Within DFT-PBEsol, the (11-20) surface of Ni2AgIn2 in P3m1 (8.6 Å film) (remark: doubtful) is found to have a density of states within about 0.2 eV of the Fermi level of 0.631 states/eV per atom.

Within hybrid DFT (HSE06), the (001) surface of Ba2Mg2ScBi4 in C2/m (21.6 Å film) is found to have a calculated band gap of 0.00 eV.

Within DFT (r2SCAN), trigonal BaSr$_4$Ta$_4$O$_{15}$ in P3m1 is found to have a formation energy of -3.35 eV/atom.

Within DFT (r2SCAN), PdZn8 in I4/mmm is found to have a lattice constant a of 8.160 Å and a lattice constant c of 3.755 Å.

Sn-site Bi in cubic antiperovskite Ca$_3$SnO (1/8 substitution) was studied in hybrid DFT (HSE06), where its calculated widest gap near the Fermi level equals 0.225 eV, its net spin moment of the cell equals 1.002 μB and its largest spin moment on one atom equals 0.014 μB.

A sheet of TiF in R-3m (4 layers) was studied in r2SCAN+D3(BJ), where its mean distance to the nearest neighbour equals 2.092 Å, its height between the outermost atoms equals 25.20 Å and its mean spacing of the layers equals 6.871 Å.

Na2US3 in C2/m was studied in DFT-PBEsol, where its net magnetic moment equals 0.33 μB/atom.

Within DFT-PBEsol, hexagonal HfAuAl in P-62m is found to have a density of states within about 0.2 eV of the Fermi level of 0.354 states/eV per atom, a shear modulus (Hill average) of 70.31 GPa, a Young's modulus (Hill average) of 182.8 GPa, an elastic constant C11 of 230.5 GPa, an elastic constant C12 of 94.57 GPa and an elastic constant C13 of 126.4 GPa.

monoclinic CoRuP$_2$ in P2$_1$/m was studied in PBEsol+DMFT, where its largest lasting moment of a d shell in the paramagnet equals 0.086 μB, its largest instantaneous moment of a d shell equals 1.426 μB and its mass enhancement of the quasiparticles equals 1.179.

Mn$_2$AlB$_2$ MAB phase in Cmmm was studied in hybrid DFT (HSE06) (remark: doubtful: it relaxed to a cell whose proportions differ from the given one's by over 8%), where its density of states within about 0.4 eV of the Fermi level equals 0.231 states/eV per atom, its spin polarisation near the Fermi level equals -8.04 % and its largest spin moment on one atom equals 3.333 μB. Experiment gives Mn2AlB2 (Cmmm) an ordered moment of 0.71 μB (for Mn, 1.6 K, neutron powder diffraction).

Within r2SCAN+SOC, a neutral missing Pt atom in rhombohedral PtPd$_3$In$_4$ in R3 (32-atom simulation cell, with respect to the elemental phases) is found to have a formation energy of 1.22 eV.

Within hybrid DFT (HSE06), Zn-site Cd in ZnSiO$_3$ ilmenite (1/8 substitution) (remark: doubtful: it includes the strain energy of another functional's geometry) is found to have a substitution energy of 1.34 eV.

Neutral antisite Pd on the Ge sublattice in trigonal Ca$_3$PdIn$_3$Ge$_2$ in P31m (27-atom simulation cell, with respect to the elemental phases) was studied in PET-MAD-S 1.6 (machine-learned potential), where its formation energy equals -0.16 eV.

Within DFT (LDA), rhombohedral Cu$_2$Ni$_3$Ge$_2$ (0001) in R-3m (12.3 Å thin film) is found to have a work function of 4.48 eV.

A neutral missing Se atom (site 5 of 5) in triclinic ordered MoS$_{0.25}$Se$_{1.25}$Te$_{0.5}$ in P1 (24-atom simulation cell, with respect to the elemental phases) was studied in DFT (r2SCAN) (remark: doubtful: it includes the strain energy of another functional's geometry), where its formation energy equals 3.10 eV.

Within GAM, the (010) surface of Ti3In2Se6 in C2/m (10.6 Å film) is found to have a work function of 4.16 eV.

Within hybrid DFT (HSE06), a neutral missing Ag atom (next to 2 Ag and 10 Pt) in orthorhombic Pt$_{13}$Ag$_3$ in Amm2 (cell size N$_{atoms}$ = 32) is found to have a density of states within about 0.4 eV of the Fermi level of 0.859 states/eV per atom.

A sheet of MnSnS4 in P2/m (2 layers) was studied in rVV10, where its cleavage energy equals 0.43 J/m2.

Within hybrid DFT (HSE06), hexagonal Ni$_5$Cu (11-20) in P-6m2 (7.4 Å thin film) (remark: doubtful: it includes the strain energy of another functional's geometry) is found to have a surface energy of 1.68 J/m2.

Within DFT (r2SCAN), orthorhombic VCr$_2$Pt$_8$ in Immm is found to have a lattice constant a of 3.855 Å, a lattice constant b of 7.607 Å, a lattice constant c of 11.55 Å, a density of 16.82 g/cm³, a mean distance to the nearest neighbour of 2.648 Å and a shortest distance between two atoms of 2.601 Å.

The (100) surface of TiCu2 in Cmcm (7.9 Å film) was studied in r2SCAN+D3(BJ)-ATM, where its work function equals 4.83 eV.

Within HSEsol, monoclinic Sc$_5$GaN$_6$ in C2/m is found to have a calculated band gap of 1.41 eV.

orthorhombic Ag$_2$GeTe$_3$ (010) in Cmc2$_1$ (11.4 Å thin film) was studied in r2SCAN+D3(BJ)-ATM, where its ionization energy equals 5.13 eV.

rhombohedral Sc$_4$RhCu$_2$Ga (10-10) in R-3m (6.6 Å thin film) was studied in r2SCAN+D3(BJ), where its work function equals 3.46 eV.

Sb-site Ge (site 2 of 3) in orthorhombic Ba$_2$PdCu$_3$Sb$_4$ in C222 (1/12 substitution) was studied in hybrid DFT (HSE06) (remark: doubtful: it includes the strain energy of another functional's geometry), where its substitution energy equals 0.56 eV.

Within PET-MAD-S 1.6 (machine-learned potential), Hf7ZrSi2C4 in Cm is found to have a formation energy of -0.94 eV/atom.

monoclinic Sr$_2$Pd$_2$Ga (100) in C2/c (9.8 Å thin film) was studied in r2SCAN+SOC (remark: doubtful: it includes the strain energy of another functional's geometry), where its surface energy equals 0.71 J/m2.

A neutral missing Ba atom in tetragonal Ba$_2$V$_5$O$_9$ in P4/mmm (cell size N$_{atoms}$ = 32) was studied in DFT (r2SCAN), where its mean outward shift of the defect site's first shell of neighbours equals 0.003 Å and its largest shift of a host atom equals 0.170 Å.

Within DFT (r2SCAN), CaYAuSn in F-43m is found to have a formation energy of -0.83 eV/atom.

Pd-site Ni (site 3 of 3) in rhombohedral Pt$_3$Pd$_5$ in R-3m (1/20 substitution) was studied in MS0, where its spin polarisation near the Fermi level equals -10.00 %, its net spin moment of the cell equals 9.273 μB and its largest spin moment on one atom equals 1.421 μB.

Ga-site Al in tetragonal Ta$_2$MoGa in P4/mmm (1/8 substitution) was studied in PBEsol+DMFT, where its largest lasting moment of a d shell in the paramagnet equals 0.054 μB and its largest instantaneous moment of a d shell equals 1.666 μB.

orthorhombic HfMoO$_4$ (100) in Cmmm (6.7 Å thin film) was studied in DFT (r2SCAN), where its surface energy equals 1.04 J/m2.